compound; symmetry; case; method; remark; result; lab value
CsRbCd2Br6; Fm-3m; -; r2SCAN meta-GGA; doubtful: the cell and its end members may not have kept one structure; mixing enthalpy with respect to Pm-3m CsCdBr3 and Pm-3m RbCdBr3 0.313 meV per atom; -
orthorhombic magnesium zinc oxide (MgZn2O3); Cmc2_1, No. 36; -; SevenNet-0+D3(BJ) (machine-learned potential); -; ΔH_f -1.9 eV atom⁻¹; -
hcp elemental silver (0001) surface; -; 4.8-Å-thick slab; DFT (PBEsol); doubtful; density of electronic states g(E) within roughly 0.2 eV on either side of the Fermi level 0.304 states/eV per atom; -
delafossite PdCoO2; R-3m; -; DFT (PBEsol); -; "a 2.814 Å; c-axis lattice parameter 17.69 Å; density ρ 8.101 g/cm3; mean nearest-neighbor separation 1.912 Å; shortest nearest-neighbor distance 1.884 Å"; a = 2.83, c = 17.745 Å (3R delafossite, powder X-ray diffraction)
monoclinic Mg2Ge2AsP3; C2, No. 5; -; PBE+D3(BJ); -; reciprocal of the direction-averaged inverse hole effective mass 0.236 m0; -
hexagonal aluminium diboride; P6/mmm, No. 191; -; DFT (PBE); -; density of electronic states g(E) within roughly 0.2 eV on either side of the Fermi level 0.125 states/eV per atom; -
monoclinic sodium lithium oxide (NaLiO4); P2/m, No. 10; (110) face, 10.2-Å-thick slab; PBE+D3(BJ); -; workfunction 4.8 eV; -
calcite-type LuBO3; -; Zn substituting for B, 25% Zn; LAK; -; maximum local spin moment 0.280 Bohr magnetons; -
cesium hexachlorotungstate(IV); -; slab cut parallel to the (110) plane, approx. thickness 7 Å, I instead of the outermost Cl; HSE06 hybrid DFT; -; calculated bandgap 0.3 eV; -
monoclinic magnesium zinc oxide (Mg3Zn2O5); C2/m, No. 12; -; DFT-LDA; -; electron band mass 0.31 m0; -
reidite (zirconium orthosilicate); I4_1/a, No. 88; (001) face, 8.0-Å-thick slab; rigid-ion Morse (force field); -; surface energy 1.7 J m⁻²; -
cubic nickel (111) surface; Fm-3m, No. 225; 7.9-Å-thick slab; revPBE; doubtful: it includes the strain energy of another functional's geometry; surface energy 1.7 J m⁻²; Ni (Fm-3m): mean surface energy = 2.28 J/m² (crystal-vapor)
W2S3Se; Pm; sheet, 2 layers; vdW-DF-cx; doubtful; ionization potential (IP) 5.0 eV; -
zincblende SnSi; -; -; GFN1-xTB (tight binding); -; bulk modulus B 64 GPa; -
rhombohedral Ag-Cd compound AgCd; R-3m, No. 166; -; DFT (PBEsol); -; "density of electronic states g(E) within roughly 0.4 eV on either side of the Fermi level 0.251 states/eV per atom; direction-averaged ω_p 9.188 eV; in-plane Drude plasma frequency 9.171 eV; c-axis unscreened plasma energy 9.223 eV; product of resistivity and electron mean free path, averaged over directions 8.926 10⁻¹⁶ Ω m²; basal-plane resistivity scaling figure of merit (ρ_0λ) 8.952 10⁻¹⁶ Ω m²"; -
orthorhombic iron ditelluride (001) surface; -; 7.8-Å-thick slab; DFT (PBE); doubtful; "mean nearest-neighbor separation 2.447 Å; separation of the film's two opposite outermost atomic planes 5.934 Å; shortest nearest-neighbor distance 2.408 Å"; -
cubic Ti-Co compound TiCo; Pm-3m, No. 221; -; DFT (PBE); doubtful; electron spin polarization in an energy window around E_F 35.14 %; -
trigonal Zn3MgS2Te2 (11-20) surface; P3m1, No. 156; 6.3-Å-thick slab; DFT (PBE); -; "mean nearest-neighbor separation 2.439 Å; separation of the film's two opposite outermost atomic planes 4.816 Å; shortest nearest-neighbor distance 2.263 Å"; -
trigonal TaZrCN (11-20) surface; P3m1, No. 156; 6.3-Å-thick slab; MACE-MPA-0 (machine-learned potential); -; surface energy 2.5 J m⁻²; -
InAlP2; Pmn21; (100) surface, 6.0 Å film; HSE06@PBE; -; ionization potential (IP) 6.0 eV; -
tetragonal Mn-Fe compound Mn5Fe3; I4/mmm, No. 139; neutral point defect V(Fe) (next to 2 Fe and 10 Mn), 32-atom host supercell; DFT (PBEsol); doubtful; "mean radial displacement of the defect's first coordination shell (positive outward) -0.030 Å; maximum host-atom displacement 0.055 Å"; -
rhombohedral tin silicide (SnSi3); R3m, No. 160; (11-20) face, 4.1 Å layer with hydrogen surface passivation; DFT (PBE); -; electron affinity (EA) 3.1 eV; -
tetragonal aluminum gallium phosphide (AlGa2P3); I-4m2, No. 119; neutral point defect V(Al), 30-atom host supercell; HSE06+D3(BJ); doubtful: the moment doesn't fit the electron count, so bands are partly filled on this k-mesh; "calculated width of the largest electronic gap close to E_F 1.446 eV; calculated E_gap (HOMO-LUMO) 0.000 eV; net μ_spin per cell 2.75 Bohr magnetons; maximum local spin moment 0.256 Bohr magnetons"; -
Pt-Ga compound Pt2Ga3; -; slab cut parallel to the (0001) plane, approx. thickness 10 Å, Al instead of the outermost Ga; DFT (PBEsol); -; "mean nearest-neighbor separation 2.562 Å; geometric thickness (center to center of the outermost atoms) 8.669 Å; distance from a substituent to the closest unsubstituted atom of the slab 2.573 Å"; -